Computed values

We ran DFT (r2SCAN) on trigonal Mn3Co6Ge2As [P-3m1, no. 164] and found that its volume is 12 Å³ per atom. When monoclinic KRa2Nb3O10 [Pm, no. 6] is calculated with hybrid DFT (HSE06), the volume is 15 Å³ per atom. We ran DFT (r2SCAN) on Mg5CdBi4 [R3m] and found that its volume is 29 Å³ per atom. When HfRh3 [Pm-3m] is calculated with DFT (PBE), the volume is 15 Å³ per atom. Experiment gives it a volume of 14.96 Å³/atom (diffraction). When cubic BaSrTc2O6 [Fm-3m, no. 225] is calculated with DFT (r2SCAN), the volume is 13 Å³ per atom. We ran hybrid DFT (HSE06) on Li4MnO4F [I-4] and found that its volume is 10 Å³ per atom. When cubic KBaBi [F-43m, no. 216] is calculated with DFT (PBE), the volume is 50 Å³ per atom. When RbLi3BeO3 [Cmcm] is calculated with DFT (PBE), the volume is 11 Å³ per atom. We ran DFT (r2SCAN) on Mo2Ni3P [P63/mmc] and found that its volume is 12 Å³ per atom. We ran DFT (PBE) on L12 Fe3Pt (spin polarisation off) and found that its volume is 12 Å³ per atom. When Fe3Pt (Pm-3m) is measured, the volume is 12.97 Å³/atom (diffraction). We ran DFT (r2SCAN) on orthorhombic Rb2LiVO4 [Cmc21, no. 36] and found that its volume is 17 Å³ per atom. Experimentally, Rb2LiVO4 (Cmc21) has a volume of 17.05 Å³/atom (diffraction). When GaOF [Pmmn] is calculated with r2SCAN+rVV10, the volume is 11 Å³ per atom. We ran DFT (PBE) on orthorhombic Rb2PtAs2 [Cmmm, no. 65] and found that its volume is 32 Å³ per atom. We ran hybrid DFT (HSE06) on Ag5Cl7 [I4/mmm] and found that its volume is 26 Å³ per atom. When α-NaVO3 is calculated with DFT (r2SCAN), the volume is 14 Å³ per atom. Experimentally, NaVO3 (Cc) has a volume of 13.74 Å³/atom (diffraction). When tetragonal MgSiF6 [P42nm, no. 102] is calculated with DFT (r2SCAN), the volume is 11 Å³ per atom. We ran DFT (r2SCAN) on monoclinic As2P2Te [P21, no. 4] and found that its volume is 28 Å³ per atom. We ran DFT (PBE) on tetragonal ErRh2Si [I41/amd, no. 141] (spin polarisation off) and found that its volume is 18 Å³ per atom. When cubic perovskite NaNbO3 is calculated with DFT (PBE), the volume is 13 Å³ per atom. Measurements on it find a volume of 12.24 Å³/atom (diffraction). When trigonal ReO(CN) [P31m, no. 157] is calculated with DFT (r2SCAN), the volume is 13 Å³ per atom. We ran DFT (PBE) on TlBiO2 [C2/c] and found that its volume is 25 Å³ per atom. When Pd3O4 [Pm-3n] is calculated with DFT (r2SCAN), the volume is 12 Å³ per atom. When Zr2B2P [P-6m2] is calculated with DFT (r2SCAN), the volume is 13 Å³ per atom. When tetragonal ThSbS [P4/nmm, no. 129] is calculated with DFT (r2SCAN), the volume is 25 Å³ per atom.